Calculated properties

formula  space group  case  experiment  method  remark  highest optical phonon frequency at Γ [cm^-1]
GaAl2N3  P63mc  -1% biaxial strain in the (0001) plane  -  r2SCAN  without LO-TO splitting  878
W3MoS5Se3  P3m1  -  -  r²SCAN+D3(BJ)  without LO-TO splitting  467
L12 CrPd$_3$  -  +4.5% shear strain between [110] and [001]  -  HSE06  not the ground state; without LO-TO splitting  229
SiS2  P3221  at 4.5 GPa  SiS2 (bulk chain structure of edge-sharing tetrahedra, Ibam) at ambient pressure: highest zone-centre phonon = 630 cm⁻¹ (Raman)  r²SCAN+D3(BJ)-ATM  without LO-TO splitting  572
CuHfN$_2$  I4$_1$/amd  -  -  r2SCAN  without LO-TO splitting  645
BaCuSn$_3$  I4mm  +0.5% biaxial strain in the (100) plane  -  MACE-MPA-0 (machine-learned potential)  without LO-TO splitting  162
Co2HfSi2  I4/mmm  +1% biaxial strain in the (110) plane  -  HISS  without LO-TO splitting  522
L21 Co$_2$FeAl  -  +1.5% uniaxial strain along [111], other dimensions held  -  PBEsol  without LO-TO splitting  357